First-principles data

When InNaTe$_2$ in I4/mcm is calculated with hybrid DFT (HSE06), the lattice parameter a is 8.352 Å and the unit-cell parameter c is 7.217 Å. Measurements on it find a = 8.33, c = 7.27 Å.
When Tl2CeP2S7 in P21/c is calculated with RPBE (remark: it relaxed far from the starting structure), the lattice parameter a is 10.266 Å, the cell parameter along the b axis is 6.938 Å, the unit-cell parameter c is 23.264 Å and the unit-cell angle β is 112.15 degrees.
We ran MS2 on Bi$_3$O$_4$Cl in C2/c and found that its lattice parameter a is 19.211 Å, its cell parameter along the b axis is 5.684 Å, its unit-cell parameter c is 5.701 Å and its unit-cell angle β is 106.29 degrees.
We ran PBE+D3 on YbNaS$_2$ in R$\bar{3}$m and found that its lattice parameter a is 3.904 Å and its unit-cell parameter c is 19.405 Å. In the lab, YbNaS2 (R-3m) shows a = 3.901, c = 19.736 Å (293 K, diffraction).
We ran DFT (PBEsol) on L12 Cu$_3$Pt and found that its lattice parameter a is 3.667 Å. In experiments on it, a = 3.682 Å (ordered Cu3Au type).
When FeGe2 in I4/mcm is calculated with DFT (PBE), the lattice parameter a is 5.915 Å and the unit-cell parameter c is 4.941 Å. In experiments on it, a = 5.899, c = 4.941 Å (diffraction).
We ran DFT (r2SCAN) on hcp Ho in P6$_3$/mmc and found that its lattice parameter a is 3.575 Å and its unit-cell parameter c is 5.717 Å. As measured, Ho (P63/mmc) has a = 3.56, c = 5.63 Å (hcp (A3)).
We ran revPBE on ZnEuGeS$_4$ in Fddd and found that its lattice parameter a is 12.415 Å, its cell parameter along the b axis is 20.808 Å and its unit-cell parameter c is 20.972 Å. In experiments on it, a = 12.234, b = 20.398, c = 20.682 Å (296 K, diffraction, on the paper's own axes).
We ran BLYP on NiGd in Cmcm and found that its lattice parameter a is 3.841 Å, its cell parameter along the b axis is 10.546 Å and its unit-cell parameter c is 4.260 Å. When NiGd (Cmcm) is measured, a = 3.778, b = 10.334, c = 4.238 Å (295 K, on the paper's own axes).
We ran revPBE on YbB$_6$ in Pm$\bar{3}$m and found that its lattice parameter a is 4.149 Å. Measurements on it find a = 4.147 Å (cubic, CsCl type).
We ran optB86b-vdW on Cs2ZnGe3Te8 in P212121 and found that its lattice parameter a is 8.167 Å, its cell parameter along the b axis is 13.029 Å and its unit-cell parameter c is 18.829 Å. Experimentally, it has a = 8.134, b = 13.114, c = 18.826 Å (293 K, diffraction, on the paper's own axes).
When AgCs$_2$F$_4$ in Cmce is calculated with MS2, the lattice parameter a is 14.242 Å, the cell parameter along the b axis is 6.498 Å and the unit-cell parameter c is 6.495 Å.
We ran vdW-DF2 on orthorhombic YF$_3$ in Pnma and found that its lattice parameter a is 6.412 Å, its cell parameter along the b axis is 7.013 Å and its unit-cell parameter c is 4.579 Å. Experiment gives it a = 6.367, b = 6.858, c = 4.393 Å (orthorhombic beta-YF3 type, 293 K, Pnma setting, X-ray diffraction, on the paper's own axes).
When monoclinic Al$_2$SrO$_4$ is calculated with DFT (r2SCAN), the lattice parameter a is 5.164 Å, the cell parameter along the b axis is 8.808 Å, the unit-cell parameter c is 8.445 Å and the unit-cell angle β is 93.50 degrees. In experiments on Al2SrO4 (P21), a = 8.444, b = 8.822, c = 5.16 Å (298 K, powder diffraction, on the paper's own axes).
We ran r2SCAN+D3 on Mg$_3$Sb$_2$ in P$\bar{3}$m1 and found that its lattice parameter a is 4.536 Å and its unit-cell parameter c is 7.184 Å. Experimentally, it has a = 4.582, c = 7.244 Å (hexagonal).
When bowieite (Rh$_2$S$_3$) is calculated with r2SCAN-L, the lattice parameter a is 8.559 Å, the cell parameter along the b axis is 6.039 Å and the unit-cell parameter c is 6.194 Å. When Rh2S3 (Pbcn) is measured, a = 8.462, b = 5.985, c = 6.138 Å (diffraction, on the paper's own axes).
When L21 MnRu$_2$Ge is calculated with RPBE, the lattice parameter a is 6.040 Å. Measurements on it find a = 5.985 Å (L21, 298 K).
We ran PBE0 on spinel CdIn2O4 in Fd-3m and found that its lattice parameter a is 9.190 Å. In experiments on it, a = 9.115 Å (spinel).
We ran vdW-DF2 on kesterite-type ZnCu$_2$GeSe$_4$ and found that its lattice parameter a is 5.862 Å and its unit-cell parameter c is 11.647 Å. When it is measured, a = 5.61 Å (X-ray diffraction).
We ran HSEsol on V$_4$Ba$_3$O$_{13}$ in C2/c and found that its lattice parameter a is 15.731 Å, its cell parameter along the b axis is 8.802 Å, its unit-cell parameter c is 10.161 Å and its unit-cell angle β is 110.68 degrees. When V4Ba3O13 (C2/c) is measured, a = 16.107, b = 8.949, c = 10.171 Å (powder XRD, on the paper's own axes).
We ran r2SCAN0 on RuO$_2$ in Pa$\bar{3}$ and found that its lattice parameter a is 4.840 Å. Experiment gives it a = 4.859 Å (time-of-flight neutron powder diffraction).
We ran DFT-LDA on magnetite (Fe3O4) in Fd-3m and found that its lattice parameter a is 8.114 Å. Experimentally, Fe3O4 (Fd-3m) has a = 8.397 Å (magnetite (spinel)).
We ran hybrid DFT (HSE06) on Hf$_3$Ge$_2$ in P4/mbm and found that its lattice parameter a is 7.086 Å and its unit-cell parameter c is 3.715 Å. As measured, it has a = 7.06, c = 3.72 Å (U3Si2 type).
We ran r2SCAN+rVV10 on LiGaSe2 in Pna21 and found that its lattice parameter a is 6.841 Å, its cell parameter along the b axis is 8.227 Å and its unit-cell parameter c is 6.555 Å. In the lab, it shows a = 6.832, b = 8.237, c = 6.535 Å (diffraction, on the paper's own axes).
When Heusler SnHfRu$_2$ in Fm$\bar{3}$m is calculated with SCAN, the lattice parameter a is 6.373 Å.
We ran optB86b-vdW on ZrSiO4 in I41/amd and found that its lattice parameter a is 6.635 Å and its unit-cell parameter c is 6.016 Å. When ZrSiO4 (I41/amd) is measured, a = 6.6, c = 5.98 Å (zircon, single crystal, high (undamaged) zircon).
When Nb$_2$C in Pnma is calculated with HSE06+D3, the lattice parameter a is 10.781 Å, the cell parameter along the b axis is 3.036 Å and the unit-cell parameter c is 4.896 Å.
When Heusler Mn2VAl in Fm-3m is calculated with PBE+D3, the lattice parameter a is 5.749 Å. Measurements on it find a = 5.909 Å (L2_1 Heusler, polycrystal, 298 K, as-cast, partial atomic disorder, X-ray diffraction).
We ran HSE06+D3 on fergusonite NbLaO$_4$ in C2/c and found that its lattice parameter a is 7.241 Å, its cell parameter along the b axis is 11.366 Å, its unit-cell parameter c is 5.142 Å and its unit-cell angle β is 130.38 degrees. Experimentally, it has a = 7.358, b = 11.538, c = 5.213 Å (single crystal, single-crystal X-ray diffraction, on the paper's own axes).
We ran rev-vdW-DF2 on anatase TiO$_2$ and found that its lattice parameter a is 3.793 Å and its unit-cell parameter c is 9.571 Å. Measurements on it find a = 3.784, c = 9.515 Å (anatase).
We ran B3LYP on α-SrSiO3 in C2/c and found that its lattice parameter a is 12.461 Å, its cell parameter along the b axis is 7.223 Å, its unit-cell parameter c is 10.976 Å and its unit-cell angle β is 111.59 degrees. When it is measured, a = 12.305, b = 7.129, c = 10.861 Å (single crystal, single-crystal diffraction, on the paper's own axes).
We ran rVV10 on RhCeAs in Pnma and found that its lattice parameter a is 7.654 Å, its cell parameter along the b axis is 4.425 Å and its unit-cell parameter c is 7.402 Å. In experiments on RhCeAs (Pnma), a = 7.535, b = 4.308, c = 7.365 Å (diffraction, on the paper's own axes).